When MoNi₃Ag₄ (space group #160) is calculated with DFT-PBEsol, the magnetization M is 0.14 Bohr magnetons per atom.
When Y₂CBrCl (space group #8) (Cm configuration) is calculated with DFT (LDA) (remark: doubtful: it includes the strain energy of another functional's geometry), the heat of formation is -1.73 eV atom⁻¹.
When C₂H₆Zn (space group #14) is calculated with rMGGAC (remark: doubtful), the hole effective mass mh* harmonically averaged over directions is 2.724 m_0.
When IrNiZn₆ (space group #25) is calculated with MACE-MPA-0 (machine-learned potential), the lowest zone-center optical phonon frequency (negative if imaginary) is 72.80 1/cm.
When CrIr₃ (space group #194) (+2.25% uniaxial deformation along [0001], cell otherwise fixed) is calculated with PBEsol+DMFT, the long-time d-shell moment in the paramagnet (maximum over sites) is 0.500 Bohr magnetons, the instantaneous d-shell moment (maximum over sites) is 2.107 Bohr magnetons and the quasi-particle mass in units of the bare band mass is 1.264.
We ran DFT-PBEsol on Ca₂Ir₄LiSi₃ (space group #115) and found that its bulk modulus K is 150 GPa.
When ScAuLiAl (space group F-43m) is calculated with DFT-PBEsol (remark: without LO-TO splitting), the maximum zone-center phonon frequency (no LO-TO splitting) is 380 1/cm.
We ran DFT-PBEsol on SrBi2S6 (space group P-31m) and found that its density of states within about 0.2 eV of the Fermi energy is 0.456 states/eV per atom.
When SrB₂S₄ (space group #148) (+3% isotropic strain within the (0001) plane) is calculated with DFT-r2SCAN, the average volume per atom is 23.4 Å^3/atom. In experiments on unstrained SrB2S4 (R-3), the volume is 21.93 Å³/atom (diffraction).
We ran DFT-r2SCAN on TiCoCuZn (space group #216) and found that its density of states within about 0.2 eV of the Fermi energy is 0.500 states/eV per atom, its avg. Fermi velocity vF is 3.548 10⁵ m/s, its spin polarisation near the Fermi level is 15.21 %, its G_VRH is 69.27 GPa, its polycrystalline Young's modulus (Hill) is 179.8 GPa and its C11 is 190.5 GPa.
When CrTi₅HfN₇ (space group #160) is calculated with PET-OMat-S (machine-learned potential), the bulk modulus K is 259 GPa.
When Rb2BaZn2S4 (space group C2/m) is calculated with SevenNet-0 (machine-learned potential) (remark: without LO-TO splitting), the maximum zone-center phonon frequency (no LO-TO splitting) is 282 1/cm.
We ran DFT-r2SCAN on GaAl₂As₃ (space group #156) (+3.6% (0001) biaxial strain, out-of-plane dimension fixed) and found that its hole effective mass mh* harmonically averaged over directions is 0.192 m_0 and its average in-plane normal stress (+ tensile, − compressive) is 5.768 GPa.
We ran AFQMC on cubic PbZrO₃ (space group #221) and found that its bulk modulus K is 169 GPa. In the lab, PbZrO3 (orthorhombic (I), Pbam) shows a bulk modulus of 154 GPa (Birch-Murnaghan fit with K' fixed at 4, high-pressure X-ray diffraction).
When SnS₂ (space group #166) is calculated with rev-vdW-DF2, the C33 is 28.05 GPa, the C44 is 9.82 GPa and the Hill-averaged Poisson ratio is 0.238.
When LaZr (space group #221) is calculated with r²SCAN+SOC, the heat of formation is 0.32 eV atom⁻¹.
When Mg₂Sc₃MnS₈ (space group #166) (at 3 gigapascals) is calculated with DFT-PBEsol, the density of states within about 0.4 eV of the Fermi energy is 0.174 states/eV per atom, the spin polarisation near the Fermi level is 58.37 % and the largest atomic spin magnetic moment is 3.552 Bohr magnetons.
We ran DFT (LDA) on SnAu (space group #221) and found that its bulk modulus K is 112 GPa.
We ran SevenNet-l3i5 (machine-learned potential) on BaCa₅O₆ (space group #12) (-1.5% isotropic strain within the (001) plane) and found that its E_strain is 4.182 meV/atom and its average in-plane normal stress (+ tensile, − compressive) is -2.925 GPa.
We ran SevenNet-0 (machine-learned potential) on SmCuO3 (space group Pm-3m) and found that its average volume per atom is 11.1 Å^3/atom.
When LiBiO₂ (space group #11) is calculated with DFT (LDA), the average volume per atom is 14.1 Å^3/atom. Experimentally, LiBiO2 (Ibam) has a volume of 14.51 Å³/atom (diffraction).
We ran DFT-PBEsol on Ca2Ni2O5 (space group P4/mmm) (+1.2% biaxial strain in the (110) plane) and found that its density of states within about 0.2 eV of the Fermi energy is 0.614 states/eV per atom, its E_strain is 2.606 meV/atom and its average in-plane normal stress (+ tensile, − compressive) is 3.216 GPa.
When PtCoSn (space group #12) (cell parameters taken from PtCoGa) is calculated with DFT-r2SCAN, the calculated band gap is 0.00 eV.
We ran SevenNet-l3i5 (machine-learned potential) on BiNiO₃ (space group #74) (remark: doubtful: it relaxed to a cell whose proportions differ from the given one's by over 8%) and found that its average volume per atom is 12.2 Å^3/atom.